Simulation summary

Compound, Symmetry, Case, Theory, Remark, Result, measured
TiMo2S6, "Cm, No. 8", under biaxial strain of -2% in the (100) plane, DFT (LDA), -, electronic DOS in a window of about ±0.2 eV centered on the Fermi energy 0.379 states/eV per atom, -
Sc3O, "P6322, No. 182", under biaxial strain of +1% in the (0001) plane, v2-sregTM, -, electronic DOS in a window of about ±0.2 eV centered on the Fermi energy 1.376 states/eV per atom, -
OsRhPtNi, "Pmmm, No. 47", under biaxial strain of +2.4% in the (010) plane, DFT-r2SCAN, -, electronic DOS in a window of about ±0.2 eV centered on the Fermi energy 1.479 states/eV per atom; mean Fermi velocity ⟨vF⟩ 2.996 10⁵ m/s; strain energy Es 20.53 meV/atom; average in-plane stress (σxx + σyy)/2 (tensile > 0) 9.605 GPa, -
ReCoIn, "I4mm, No. 107", -, DFT-PBEsol, -, electronic DOS in a window of about ±0.2 eV centered on the Fermi energy 0.983 states/eV per atom; mean Fermi velocity ⟨vF⟩ 2.357 10⁵ m/s; spin polarisation near the Fermi level -29.80 %; VRH shear modulus G 70.35 GPa; Young's modulus (Voigt–Reuss–Hill average) 188.7 GPa; elastic stiffness c11 313.1 GPa, -
Ni2Ge (dinickel germanide), "P63/mmc, No. 194", "+1.6% strain along [11-20], no Poisson relaxation", DFT-r2SCAN, -, electronic DOS in a window of about ±0.2 eV centered on the Fermi energy 0.593 states/eV per atom; strain energy Es 2.555 meV/atom; uniaxial stress σ (positive in tension) 4.512 GPa, -
CeFe3B2, P6/mmm, -, WC, -, electronic DOS in a window of about ±0.2 eV centered on the Fermi energy 1.121 states/eV per atom; largest single-site spin moment (m_max) 0.000 μB, -
ScCoAlGa, Cmc21, -, DFT-HSE06, -, electronic DOS in a window of about ±0.2 eV centered on the Fermi energy 0.492 states/eV per atom, -
ZrTa2Ti3Sn3, Amm2, on the lattice of Hf2ZrTi3Sn3, DFT-HSE06, -, electronic DOS in a window of about ±0.2 eV centered on the Fermi energy 0.365 states/eV per atom, -
Ta3W2, "C2/m, No. 12", -, BEEF-vdW, -, electronic DOS in a window of about ±0.2 eV centered on the Fermi energy 0.876 states/eV per atom, -
Ti4TaAl5, "P4/mmm, No. 123", under biaxial strain of +0.8% in the (001) plane, r2SCAN+rVV10, -, electronic DOS in a window of about ±0.2 eV centered on the Fermi energy 0.725 states/eV per atom, -
Fe6CoPt2Rh, "P4mm, No. 99", -, MGGAC, -, electronic DOS in a window of about ±0.2 eV centered on the Fermi energy 0.573 states/eV per atom; spin polarisation near the Fermi level -54.63 %; largest single-site spin moment (m_max) 3.301 μB, -
Sc4PdNi3, R-3m, -, SG4, -, electronic DOS in a window of about ±0.2 eV centered on the Fermi energy 0.683 states/eV per atom, -
Fe3Co2, "I4/mmm, No. 139", -, WC, -, electronic DOS in a window of about ±0.2 eV centered on the Fermi energy 0.766 states/eV per atom; spin polarisation near the Fermi level -47.59 %; largest single-site spin moment (m_max) 2.583 μB, -
TiAu2Ga, "P4/mmm, No. 123", -, WC, -, electronic DOS in a window of about ±0.2 eV centered on the Fermi energy 0.662 states/eV per atom; mean Fermi velocity ⟨vF⟩ 4.815 10⁵ m/s; spin polarisation near the Fermi level 1.87 %; largest single-site spin moment (m_max) 0.533 μB, -
CaPd3B, "Pm-3m, No. 221", -, PBEsol+SOC, -, electronic DOS in a window of about ±0.2 eV centered on the Fermi energy 0.721 states/eV per atom, -
WV2O6, "C2, No. 5", magnetic ordering: ferromagnetic, DFT-PBEsol, -, electronic DOS in a window of about ±0.2 eV centered on the Fermi energy 0.411 states/eV per atom; spin polarisation near the Fermi level 56.97 %; largest single-site spin moment (m_max) 1.278 μB, "WV2O6 (P42/mnm): ordered moment 0.9 μB (for V, neutron powder diffraction)"
V3Cr2, "R-3m, No. 166", -, BEEF-vdW, -, electronic DOS in a window of about ±0.2 eV centered on the Fermi energy 1.015 states/eV per atom, -
C49 titanium disilicide, "Cmcm, No. 63", -, DFT-r2SCAN, -, electronic DOS in a window of about ±0.2 eV centered on the Fermi energy 0.247 states/eV per atom, -
Ba2Ga3Al4Ge, "P-4m2, No. 115", under biaxial strain of +3% in the (001) plane, rMS-RPBEl, -, electronic DOS in a window of about ±0.2 eV centered on the Fermi energy 0.271 states/eV per atom, -
AgAl6Sn, "P4/mmm, No. 123", cell parameters taken from AgGa6Sn, GAM, doubtful, electronic DOS in a window of about ±0.2 eV centered on the Fermi energy 0.411 states/eV per atom, -
Nb8Ru, "I4/mmm, No. 139", "+1% strain along [100], no Poisson relaxation", SG4, -, electronic DOS in a window of about ±0.2 eV centered on the Fermi energy 1.026 states/eV per atom, -
BaMg5Cd2, "Immm, No. 71", -, DFT-PBEsol, -, electronic DOS in a window of about ±0.2 eV centered on the Fermi energy 0.534 states/eV per atom, -
MoPt4Ni4, "I4/mmm, No. 139", -, TM, -, electronic DOS in a window of about ±0.2 eV centered on the Fermi energy 1.250 states/eV per atom, -
Sr2Mo2CP2, "C2/m, No. 12", "(100) in-plane biaxial strain of +2%, no out-of-plane cell relaxation", DFT-PBEsol, -, electronic DOS in a window of about ±0.2 eV centered on the Fermi energy 0.695 states/eV per atom; strain energy Es 7.842 meV/atom; average in-plane stress (σxx + σyy)/2 (tensile > 0) 3.113 GPa, -
Cs2IrCl2Br4, "I4/mmm, No. 139", -, BLYP, doubtful: the smearing may have much effect on the result, electronic DOS in a window of about ±0.2 eV centered on the Fermi energy 0.995 states/eV per atom; spin polarisation near the Fermi level -43.06 %; largest single-site spin moment (m_max) 0.406 μB, -
Zr2CuAsP, "P3m1, No. 156", at 2.5 GPa, DFT-HSE06, "doubtful: the run may have ended in a false, metastable or unconverged electronic or spin state", electronic DOS in a window of about ±0.2 eV centered on the Fermi energy 0.410 states/eV per atom, -
HgCu4S5, "I-4, No. 82", -, DFT (LDA), -, electronic DOS in a window of about ±0.2 eV centered on the Fermi energy 0.731 states/eV per atom, -
MnFeRhGe, "F-43m, No. 216", -, DFT-r2SCAN, -, electronic DOS in a window of about ±0.2 eV centered on the Fermi energy 0.654 states/eV per atom; mean Fermi velocity ⟨vF⟩ 2.101 10⁵ m/s; spin polarisation near the Fermi level 63.27 %; VRH shear modulus G 75.24 GPa; Young's modulus (Voigt–Reuss–Hill average) 190.7 GPa; elastic stiffness c11 189.0 GPa, -
CaAuAs, "P-6m2, No. 187", -, SCAN+rVV10, -, electronic DOS in a window of about ±0.2 eV centered on the Fermi energy 0.252 states/eV per atom; mean Fermi velocity ⟨vF⟩ 4.874 10⁵ m/s, -
AuSn4InSb4, "P2, No. 3", at 4.5 GPa, DFT-PBEsol, -, electronic DOS in a window of about ±0.2 eV centered on the Fermi energy 0.477 states/eV per atom, -
SnTe2 (tin ditelluride), "P63mc, No. 186", "(0001) in-plane biaxial strain of -3%, no out-of-plane cell relaxation", r2SCAN+rVV10, doubtful, electronic DOS in a window of about ±0.2 eV centered on the Fermi energy 0.377 states/eV per atom, -
MnFe5Ni2, I4/mmm, -, WC, -, electronic DOS in a window of about ±0.2 eV centered on the Fermi energy 1.478 states/eV per atom; spin polarisation near the Fermi level -28.17 %; largest single-site spin moment (m_max) 2.403 μB, -